Simulation summary

At the DFT (r2SCAN) level, NaCu₃Sb₂ (R3̄m, #166) shows an E_f of -0.15 eV/atom.

According to DFT (r2SCAN), the (101) surface of TaRu2 (Pnma) has a surface formation energy of 2.90 J m⁻².

According to DFT (r2SCAN), Nd4NiGa18 (I4/mmm) has a B0 of 78 GPa.

According to DFT (r2SCAN), the (011̄8) surface of NiPtO₂ (R3̄m, #166) (slab: large) has an E_ads of H₂O (r2SCAN) of -1.61 eV, an E_ads of NH₃ (r2SCAN) of -2.09 eV and a H₂O adsorption energy minus NH₃ adsorption energy with the r2SCAN meta-GGA functional of 0.48 eV.

At the DFT (r2SCAN) level, Rh3Sn (P63/mmc) shows a theoretical band gap of 0.00 eV.

At the r2SCAN+U+rVV10 level, the (112̄) surface of TaMoO₅ (C2/c, #15) shows a valence band maximum below the vacuum level of 7.05 eV.

At the r2SCAN+rVV10 level, InSbSe (P2₁/m, #11) shows a B0 of 29 GPa.

At the DFT (PBEsol) level, ordered RhIn₀.₅Ga₀.₅ (P4/mmm, #123) shows a density of 10.94 g/cm^3, a formation energy ΔEcp relative to the most competing phases of 6 meV per atom and a DOS at the Fermi level of 0.31 per eV per atom.

At the DFT (r2SCAN) level, Ac2InTe (P4/mmm) shows a density of 7.40 g/cm^3, a formation energy ΔEcp relative to the most competing phases of 79 meV per atom, a cohesive energy (E_coh) of 4.06 eV/atom and a DOS at the Fermi level of 0.80 per eV per atom.

According to DFT (r2SCAN), Cu₆TiO₈ (I422, #97) has an E_f of -1.18 eV/atom.

At the the study of adsorption in BEEF-vdW (on RPBE's structures) level, the (311) surface of TaRuB (Pmma, #51) (slab: large) shows a Bayesian error estimate σ for the adsorption energy of hydrogen (BEEF-vdW) of 0.07 eV, a Bayesian error estimate σ for the adsorption energy of nitrogen (BEEF-vdW) of 0.24 eV and a BEEF-vdW ensemble standard deviation of E_ads(H) − E_ads(N) of 0.26 eV.

According to HSE06 with spin-orbit coupling where it matters, averaged at 300 K, over all directions, Ag₂MgSiS₄ (Pc, #7) (carriers: holes) has a HSE06 mean hole effective mass mh* of 1.52 m_0.

At the r2SCAN+rVV10, against HSE06's band edges level, a Mgᵢ center in Ga₇Te₁₀ (R32, #155) shows an EC − ED of 0.90 eV and a deepest defect level measured from the nearest band edge of 0.68 eV.

According to DFT (PBEsol), the (112) surface of Hf₄NiGa (P4/mcc, #124) (treated as non-magnetic) has an E_vac − EF of 3.88 eV.

At the DFT (r2SCAN) level, zircon-type TmAsO₄ shows an E_f of -2.64 eV/atom.

At the DFT (PBEsol) level, LaIr₂Si₂ (I4/mmm, #139) shows a mean atomic volume of 17.2 Å^3/atom. In experiments on it, the volume is 17.18 Å³/atom (diffraction).